r²SCAN predicts that the barium strontium titanium oxide Ba₂SrTi₃O₉ (P4/mmm) (uniaxial [001] strain of -1%) has an atomic volume of 12.4 Å³ per atom.

rev-vdW-DF2 gives SnGe4SSe4 (C2/m) (+1.5% biaxial strain in the (001) plane) an atomic volume of 24.1 Å³ per atom.

LDA+SOC gives HfPtS₂Se₂ (P2/m) an atomic volume of 20.8 Å³ per atom.

GGA-PBEsol predicts that the cadmium manganese selenide CdMnSe₂ (P3m1) has an atomic volume of 26.3 Å³ per atom.

PET-MAD-S 1.6 (machine-learned potential) predicts that the La-Ir-In compound LaIrIn₅ (P4/mmm) (+0.8% isotropic strain within the (001) plane) has an atomic volume of 24.2 Å³ per atom.

rev-vdW-DF2 gives the tungsten molybdenum telluride WMo₃Te₈ (Imm2) (uniaxial [100] strain of -1%) an atomic volume of 25.2 Å³ per atom.

MACE-MPA-0 (machine-learned potential) predicts that the barium silver sulfide BaAg₂S₂ (P-3m1) has an atomic volume of 24.8 Å³ per atom. Experimentally, it has a volume of 23.97 Å³/atom (diffraction).

GGA-PBE predicts that CuMnO2 (P4/mmm) has an atomic volume of 10.5 Å³ per atom. Experiment gives CuMnO2 (C2/m) a volume of 11.38 Å³/atom (diffraction).